DFT results

Within SevenNet-l3i5 (machine-learned potential), rock-salt InP (space group Fm-3m) is found to have a formation energy from the elements of 0.00 eV/atom. Experiment gives InP (F-43m) a formation enthalpy of -88.7 kJ/mol (298 K).

Within PBE+U, Ca1 Fe4 O7 Y1 (space group #5) is found to have a maximum site-projected spin moment of 3.940 μB.

Al3 As1 Ga3 P5 (space group #1) (P = 1.5 GPa) was studied in GGA-PBE, where its cell parameter a equals 5.511 Å, its b-axis lattice constant equals 6.744 Å, its c equals 7.791 Å, its theoretical density equals 3.442 g/cc, its average distance from each atom to its closest neighbor equals 2.374 Å and its shortest Al–neighbor distance in the first coordination shell equals 2.365 Å.

Pt2Mo-type VNi2 (space group Immm) (+3% uniaxial strain along [100]) was studied in DFT-LDA, where its theoretical bandgap energy equals 0.00 eV.

Cr1 Mo4 N8 Zr3 (space group #156) (under uniaxial strain of -1.6% in the [0001] direction) was studied in PET-OMat-S (machine-learned potential), where its mean atomic volume equals 10.8 Å^3/atom.

Within PET-MAD-S 1.6 (machine-learned potential), Ge1 Li2 Mo1 S6 (space group #148) (remark: without LO-TO splitting) is found to have a highest phonon wavenumber at q = 0 (without LO–TO splitting) of 390 cm^-1.

Within GGA-PBEsol, As1 Ga4 N2 P1 (space group #6) is found to have a DOS near EF (about ±0.2 eV) of 0.108 states/eV per atom.

Within GGA-PBE, Ge (space group #12) (P = 1.5 GPa) is found to have a DOS near EF (about ±0.4 eV) of 0.413 states/eV per atom.

B4 Ta2 Ti1 V1 (space group #10) was studied in PET-OMat-S (machine-learned potential), where its Voigt–Reuss–Hill shear modulus equals 126.7 GPa and its Young's modulus (Voigt–Reuss–Hill average) equals 318.3 GPa.

Within GGA-PBEsol, Hf2Zr2TiN5 (space group R-3m) (remark: doubtful: the k-mesh, or the interpolation on it, may be too coarse) is found to have a DOS near EF (about ±0.2 eV) of 0.354 states/eV per atom.

Cd2 Mg1 Te3 (space group #156) (+2.4% axial strain along [11-20] at fixed cross-section) was studied in GGA-PBEsol, where its average electron effective mass equals 0.08 m_0.

Ge9Si (space group Imm2) was studied in PBE+rVV10L (remark: doubtful: it includes the strain energy of another functional's geometry), where its formation energy from the elements equals 0.02 eV/atom.

L12 LaPd3 was studied in rev-vdW-DF2 (remark: doubtful), where its DOS near EF (about ±0.2 eV) equals 0.250 states/eV per atom and its Fermi-surface average of vF equals 7.301 10⁵ m/s.

Within LAK, Mn1 O6 Se2 (space group #14) (under uniaxial strain of +3% in the [001] direction) is found to have a magnetic moment per atom of 0.33 μB per atom.

Within PET-OMAD-S (machine-learned potential), 6H-SiC (space group #186) (under biaxial strain of +1.6% in the (0001) plane) is found to have a mean atomic volume of 10.6 Å^3/atom. Experiment gives unstrained SiC (6-layer polytype, P63mc) a volume of 10.36 Å³/atom (diffraction).

Within GGA-PBEsol, Fe3 Pd1 (space group #164) is found to have a theoretical density of 9.149 g/cc, an average distance from each atom to its closest neighbor of 2.567 Å, a cell parameter a of 2.605 Å, a c of 33.85 Å and an average distance from the Fe site to its 12 nearest neighbors of 2.586 Å.

Al1 Co1 (space group #187) was studied in GGA-PBEsol, where its theoretical density equals 5.997 g/cc, its average distance from each atom to its closest neighbor equals 2.441 Å, its cell parameter a equals 2.706 Å, its c equals 3.753 Å and its average distance from the Al site to its 6 nearest neighbors equals 2.441 Å. Experiment gives Al1 Co1 (Pm-3m) a density of 6.04 g/cm³.

Bi2 Ga1 In1 O6 (space group #187) was studied in GGA-PBE, where its mean atomic volume equals 14.9 Å^3/atom.

Within DFT-LDA, As3 Ga4 In4 P5 (space group #8) (Cm chemical order, 50% hetero-pairs) is found to have a mean atomic volume of 23.4 Å^3/atom.

Au2Mg (space group I4/mmm) was studied in MACE-MPA-0 (machine-learned potential), where its bulk modulus K equals 94 GPa.

In1 N4 Sc2 Y1 (space group #99) was studied in revPBE, where its formation energy from the elements equals -1.11 eV/atom.

Within RPBE+SOC, rock-salt NbC is found to have a mean atomic volume of 11.4 Å^3/atom. Experiment gives it a volume of 11.16 Å³/atom (diffraction).

Cd3 S5 Se3 Zn5 (space group #8) (+1.6% axial strain along [010] at fixed cross-section) was studied in GGA-PBE, where its average distance from each atom to its closest neighbor equals 2.440 Å, its shortest Cd–neighbor distance in the first coordination shell equals 2.553 Å and its distance from Cd to its farthest first-shell neighbor equals 2.654 Å.

Within PBE0, rock-salt PbTe (space group #225) (under biaxial strain of -1% in the (001) plane) is found to have a theoretical bandgap energy of 1.66 eV. As measured, unstrained PbTe (cubic, Fm-3m) has a band gap of 0.31 eV (298 K).